{"formula": "ZrMgN₂", "sg": "R3̄m", "xc": "LC-ωPBE", "calculated electronic band gap [eV]": 6.90}
{"formula": "Ca2SrBr6", "sg": "P-62m", "xc": "HSE06", "calculated electronic band gap [eV]": 5.03}
{"formula": "Al₃MgCa₂", "sg": "R3̄m", "xc": "BLYP", "calculated electronic band gap [eV]": 0.00}
{"formula": "MnMgSi", "sg": "P4/nmm", "xc": "HSE06", "calculated electronic band gap [eV]": 0.00}
{"formula": "PdRb₂F₂I₂", "sg": "Pmm2", "xc": "TM", "calculated electronic band gap [eV]": 0.60}
{"formula": "wurtzite InN", "case": "[11̄00], [112̄0] shear strain component = +5.4%", "xc": "HSE06", "calculated electronic band gap [eV]": 0.56, "experimental value": "unstrained InN (P63mc): band gap = 0.7 eV (approximate)"}
{"formula": "NbAlO₄", "sg": "Cmmm", "case": "+1.5% strain applied along the [100] axis", "xc": "HSE06", "calculated electronic band gap [eV]": 2.99}
{"formula": "Cu₄Cd₄S₇Se", "sg": "P3m1", "xc": "r²SCAN", "calculated electronic band gap [eV]": 0.00}
{"formula": "CdS", "sg": "P3121", "xc": "B1WC", "calculated electronic band gap [eV]": 1.55, "experimental value": "CdS (P63mc): band gap = 2.58 eV (at 1.3 K)"}
{"formula": "Mg₂CdS₂Se", "sg": "Imm2", "xc": "r2SCAN0", "calculated electronic band gap [eV]": 3.92}
{"formula": "Al₂CO", "sg": "R3̄m", "case": "at 3 GPa", "xc": "MS0", "calculated electronic band gap [eV]": 1.40}
{"formula": "MgCu4P2", "sg": "P42/mnm", "case": "-2.4% biaxial strain in the (001) plane, other dimensions held", "xc": "PBEsol", "calculated electronic band gap [eV]": 0.00}
{"formula": "ZnMg₄O₅", "sg": "R3̄m", "case": "at 12 GPa", "xc": "HSE06", "calculated electronic band gap [eV]": 5.81}
{"formula": "Hg₃CdTe₄", "sg": "P4̄m2", "xc": "N12-SX", "calculated electronic band gap [eV]": 0.17}
{"formula": "ZrNaRbF₆", "sg": "P312", "xc": "PBE0+SOC", "calculated electronic band gap [eV]": 10.08}
{"formula": "SnPb₃S₄", "sg": "R3̄m", "case": "at 2 GPa", "xc": "r²SCAN", "calculated electronic band gap [eV]": 0.22}